PrAg7O12 [Im-3, #204]; DFT (r2SCAN); average volume per atom 12.1 Å3/atom
Ir2Ni [P-3m1, #164]; DFT (PBEsol); reflectance at 589 nm 75.89 %; refractive index at a wavelength of 589 nm 2.433; extinction coefficient at 589 nm 5.347; refractive index at a wavelength of 193 nm 1.084; extinction coefficient at 193 nm 1.765
MnSn2 [I4/mcm], +2.4% uniaxial strain along [001]; DFT (PBEsol); DOS within ~0.2 eV of EF 0.571 states/eV per atom; spin polarization near the Fermi level -31.53 %; highest spin moment of any atom 2.270 μB; E_MAE (easy axis > 0) -0.142 meV/atom; MCA energy density (+ easy axis, − easy plane) -1.199 MJ/m³; μ_orb of the most magnetic element 0.037 μB [lab value: unstrained MnSn2 (I4/mcm): ordered moment 2.33 μB (for Mn, neutron diffraction)]
YPt2Ge2 [P4/nmm, #129]; vdW-DF-cx; DOS within ~0.2 eV of EF 0.505 states/eV per atom
Co3Sn2 [P4/mmm, #123]; DFT (r2SCAN); highest spin moment of any atom 2.117 μB
ordered Mg0.5Zn0.5MoN2 [P-3m1, #164], -2.4% strain applied along the [0001] axis; DFT (r2SCAN); hole effective mass (harmonic mean over directions) 0.624 m0; strain energy Es 11.04 meV/atom; uniaxial stress (tension positive) -15.07 GPa
ScPd2Ni [P4/mmm, #123], magnetic ordering: ferromagnetic; DFT (PBEsol); lattice parameter a 3.905 Å; unit-cell parameter c 3.764 Å; mass density 9.154 g/cc; mean nearest-neighbour distance 2.712 Å
C6H2Cl2O4 [P21/c, #14], (001) biaxial strain, ε = +1%; DD-r²SCANH; calculated energy band gap 3.40 eV
lanthanum lutetium oxide (LaLuO3) [Imma, #74]; DFT (PBEsol); heat of formation -3.55 eV per atom
Ba2ZnS3 [Pnma], -0.8% biaxial strain in the (001) plane; PET-OMat-S+D3(BJ) (machine-learned potential); average volume per atom 26.2 Å3/atom [lab value: unstrained Ba2ZnS3 (Pnma): volume 26.74 Å³/atom (diffraction)]
HgPbSeTe [R3m, #160]; PET-OMat-S (machine-learned potential); wavenumber of the lowest-lying optical phonon at the Brillouin zone centre (negative if imaginary) 10.42 cm^-1
WAu3 [Pmmn, #59]; PET-OMat-S (machine-learned potential); heat of formation 0.48 eV per atom
Ti2Ir2Zn [P4/mbm, #127], lattice parameters set to Hf2Ir2Zn values; TM; DOS within ~0.2 eV of EF 0.815 states/eV per atom
C6H6S6 [P21/c, #14], +2.4% uniaxial deformation along [010], cell otherwise fixed; rVV10; hole effective mass (harmonic mean over directions) 3.360 m0; strain energy Es 0.572 meV/atom; uniaxial stress (tension positive) 0.429 GPa
elemental sulfur (S) [C2/m, #12], under 6 GPa pressure; vdW-DF2; average volume per atom 21.1 Å3/atom [lab value: S (Fddd) at ambient pressure: volume 25.76 Å³/atom (298 K, diffraction)]
Ni2Ti3O8 [C2/m]; hybrid DFT (HSE06); magnetic moment per atom 0.31 μB per atom